{"compound": "14H-SiC", "space_group": "P3m1", "system": "-0.75% biaxial strain in the (10-10) plane", "method": "EDIP (force field)", "volume per atom [Å3/atom]": 10.3, "lab value": "unstrained SiC (P3m1): volume = 10.35 Å³/atom (diffraction)"}
{"compound": "tetragonal YSc2N3", "space_group": "I4/mmm", "system": "under biaxial strain of -1.5% in the (110) plane", "method": "AM05", "density of states within about 0.2 eV of the Fermi energy [states/eV per atom]": 0.029, "elastic strain energy [meV per atom]": 7.979, "average in-plane stress (tensile positive) [GPa]": -7.112}
{"compound": "wurtzite aluminium arsenide", "system": "(10-10) plane strained biaxially by -3%, remaining dimensions unchanged", "method": "SevenNet-l3i5+D3(BJ) (machine-learned potential)", "remark": "without LO-TO splitting", "highest Γ-point phonon frequency [cm⁻¹]": 388, "lab value": "unstrained AlAs (zinc blende, F-43m): highest zone-centre phonon = 363 cm⁻¹ (Raman)"}
{"compound": "MnCoP", "space_group": "P-62m", "method": "PBE", "crystal density [g cm⁻³]": 7.103, "average nearest-neighbor distance [Å]": 2.274, "a-axis length [Å]": 5.841, "c-axis lattice parameter [Å]": 3.438, "average Co-site bond length (4 nearest neighbors) [Å]": 2.243}
{"compound": "trigonal In3Ga2Al3N8", "space_group": "P3m1", "system": "-1.2% uniaxial deformation along [11-20]", "method": "SevenNet-0 (machine-learned potential)", "elastic strain energy [meV per atom]": 1.198, "uniaxial stress (tension positive) [GPa]": -2.497}
{"compound": "PdNiGe2", "space_group": "Pmc21", "method": "PW91", "density of states within about 0.2 eV of the Fermi energy [states/eV per atom]": 0.258}
{"compound": "Al2S3", "space_group": "R-3c", "method": "PBEsol", "hole eff. mass (directional harmonic avg.) [mₑ]": 0.656}
{"compound": "rhombohedral AgNiAsBr", "space_group": "R3m", "system": "under 4.5 GPa", "method": "PBE", "density of states within about 0.2 eV of the Fermi energy [states/eV per atom]": 0.613, "average vF [10⁵ m/s]": 3.474}
{"compound": "monoclinic PtNi3Si4", "space_group": "P21", "system": "+1.5% uniaxial deformation along [001]", "method": "PBE", "a-axis length [Å]": 5.298, "unit-cell edge length b [Å]": 5.731, "c-axis lattice parameter [Å]": 6.904, "crystal density [g cm⁻³]": 7.660, "average nearest-neighbor distance [Å]": 2.323, "minimum first-shell coordination distance d_min of Si [Å]": 2.272}
{"compound": "trigonal GaAlBi2", "space_group": "P3m1", "method": "PBE", "remark": "doubtful", "density of states within about 0.2 eV of the Fermi energy [states/eV per atom]": 0.037}
{"compound": "Sb2S3", "space_group": "R-3m", "method": "PBE+D3(BJ)", "volume per atom [Å3/atom]": 23.6, "lab value": "Sb2S3 (Pnma): volume = 24.37 Å³/atom (diffraction)"}
{"compound": "tetragonal PbGeP2", "space_group": "I-42d", "method": "PBE", "C11 [GPa]": 109.3, "C12 [GPa]": 53.82, "C13 [GPa]": 36.47, "C33 [GPa]": 36.20, "C44 [GPa]": 20.26}
{"compound": "trigonal SrBrI", "space_group": "P3m1", "method": "LDA", "C33 [GPa]": 20.70, "C44 [GPa]": 7.44}
{"compound": "hexagonal Al2SeS", "space_group": "P-6m2", "system": "in the unit cell of Ga2SeS", "method": "GW (G0W0 from PBE)", "calculated energy band gap [eV]": 1.93}
{"compound": "Ti2Pd2AlP", "space_group": "R3m", "method": "PBE", "volume per atom [Å3/atom]": 17.2}
{"compound": "monoclinic Fe3NiB4", "space_group": "Pm", "method": "PET-OMat-S (machine-learned potential)", "arithmetic mean of the Voigt and Reuss shear moduli [GPa]": 141.4, "Young's modulus E in the Hill approximation [GPa]": 358.6}